Computed values

KO8 in F222 / PBEsol / DOS within ~0.2 eV of E_F: 0.409 states/eV per atom
AlGa3P2Sb2 in P3m1 / r²SCAN+SOC / volume per atom: 24.4 Å3/atom
AgCNS in Pnnm, -1.5% isotropic strain within the (001) plane / HSE06 / unit-cell edge length a: 7.093 Å / b-axis length: 11.31 Å / unit-cell edge length c: 4.318 Å / theoretical density: 3.181 g cm⁻³ / average nearest-neighbor distance ⟨d_NN⟩: 1.545 Å / minimum first-shell coordination distance d_min of C: 1.158 Å [experimental value: AgCNS (Pnnm): a = 7.043, b = 11.219, c = 4.083 Å (diffraction, on the paper's own axes); unstrained AgCNS (C2/c): density = 3.746 g/cm³]
tristrontium diphosphide in C2/m / HSE06 / computed band gap: 2.17 eV
FeCs2GeTe4 in I-42m / r²SCAN+rVV10 / volume per atom: 36.6 Å3/atom
pyrite-type germanium oxide / WC (remark: without LO-TO splitting) / maximum zone-center phonon frequency (no LO-TO splitting): 687 cm⁻¹ [experimental value: GeO2 (rutile, P42/mnm): highest zone-centre phonon = 870 cm⁻¹ (single crystal, nonpolarized backscattering Raman)]
caesium hexachloroniobate(V) in R-3, P = 8 GPa / HSE06 / lowest optical phonon frequency at Γ (imaginary shown as negative): 80.18 cm⁻¹
In5As4Sb in R3m / r2SCAN / volume per atom: 29.8 Å3/atom
AgZnGaSe3 in Cm / HSE06 / lowest optical phonon frequency at Γ (imaginary shown as negative): 39.47 cm⁻¹
osbornite (titanium(III) nitride) / PET-MAD-S 1.6 (machine-learned potential) (remark: without LO-TO splitting) / maximum zone-center phonon frequency (no LO-TO splitting): 531 cm⁻¹
BaZnCO3F2 in P63/m / r2SCAN / lowest optical phonon frequency at Γ (imaginary shown as negative): 69.21 cm⁻¹ / average high-frequency dielectric constant: 2.787 / direction-averaged n(0): 1.669 / Δn (n_e − n_o): -0.105
Pt3Si2 in P-3m1 / HSE06 / DOS within ~0.2 eV of E_F: 0.315 states/eV per atom
tungsten dinitride in P6_422 / MACE-MPA-0 (machine-learned potential) / volume per atom: 21.3 Å3/atom [experimental value: WN2 (R-3m): volume = 13.18 Å³/atom (diffraction)]
In4GaAs3Sb2 in R3m / SOGGA / bulk modulus: 52 GPa
Al6InN7 in R3m, uniaxial [0001] strain of -0.5% / HSE06 / computed E_g^dir: 2.587 eV
dicobalt nitride in Pnnm, [010]–[100] shear strain: +5.4% / HLE17 / DOS within ~0.2 eV of E_F: 0.786 states/eV per atom